Simulation summary

| crystal | space group | case | functional | volume [Å^3/atom] | measured |
|---|---|---|---|---|---|
| cubic mercury(II) telluride | F-43m, #216 | +2.4% equibiaxial strain in (001) | WC | 35.3 | unstrained HgTe (F-43m): volume 34.01 Å³/atom (diffraction) |